Simulation summary

When Ti$_5$MoN$_6$ (P$\bar{6}$2m) is calculated with GGA-PBEsol (remark: without LO-TO splitting), the highest phonon wavenumber at q = 0 (without LO–TO splitting) is 645 cm⁻¹. When the Ti-Ir-Bi compound Ti₆IrBi (Pm3̄, no. 200) ((001)-plane biaxial strain: +1.5%) is calculated with GGA-PBEsol (remark: without LO-TO splitting), the highest phonon wavenumber at q = 0 (without LO–TO splitting) is 306 cm⁻¹. We ran PET-MAD-S 1.6 (machine-learned potential) on TaTiMo$_2$Si$_4$ (Pm) (remark: without LO-TO splitting) and found that its highest phonon wavenumber at q = 0 (without LO–TO splitting) is 464 cm⁻¹. We ran r²SCAN on ordered In$_{0.4}$Al$_{0.6}$N (R3m) (+2% biaxial strain in (0001), no Poisson relaxation) (remark: without LO-TO splitting) and found that its highest phonon wavenumber at q = 0 (without LO–TO splitting) is 817 cm⁻¹. When wurtzite aluminum nitride (P6$_3$mc) is calculated with r²SCAN (remark: without LO-TO splitting), the highest phonon wavenumber at q = 0 (without LO–TO splitting) is 743 cm⁻¹. Experiment gives AlN (F-43m) a highest zone-centre phonon of 646 cm⁻¹ (film, infrared spectroscopic ellipsometry). We ran r²SCAN on GaScIn2N4 (Cmmm) (remark: without LO-TO splitting) and found that its highest phonon wavenumber at q = 0 (without LO–TO splitting) is 644 cm⁻¹. We ran MACE-MPA-0 (machine-learned potential) on NaO$_3$ (sodium ozonide) (P2$_1$) (remark: without LO-TO splitting) and found that its highest phonon wavenumber at q = 0 (without LO–TO splitting) is 969 cm⁻¹. When SrLiSb (P$\bar{6}$m2) is calculated with HISS+SOC (remark: without LO-TO splitting), the highest phonon wavenumber at q = 0 (without LO–TO splitting) is 386 cm⁻¹.